Calculated properties

ordered InP0.25As0.5Sb0.25 [#160], (0001) biaxial strain, ε = +2% by r2SCAN+D4 -> average volume per atom 29.9 A^3/atom
ordered Hf0.5Zr0.5O2 [#166] by DFT-PBE -> average volume per atom 11.0 A^3/atom
C15 ZrZn2, 6 GPa by DFT-r2SCAN -> average volume per atom 15.7 A^3/atom; vs experimental value: ZrZn2 (Fd-3m) at ambient pressure: volume 16.86 Å³/atom (diffraction)
Ca2Nb2O7 [Fd-3m], -0.5% biaxial strain in the (110) plane by DFT-PBEsol -> average volume per atom 12.7 A^3/atom; vs experimental value: unstrained Ca2Nb2O7 (Fd-3m): volume 12.56 Å³/atom (diffraction)
Hf5CN4 [#12], -1.5% uniaxial deformation along [010] by PET-MAD-S 1.6 (machine-learned potential) -> average volume per atom 11.7 A^3/atom
Tb3Ni7B2 [P63/mmc] by DFT-PBE -> average volume per atom 13.3 A^3/atom
trigonal Se [#154] by DFT-PBEsol -> average volume per atom 23.9 A^3/atom; vs experimental value: volume 26.10 Å³/atom (diffraction)
PbSnO2 [#99], +2% uniaxial deformation along [001] by PBE+D3 -> average volume per atom 20.1 A^3/atom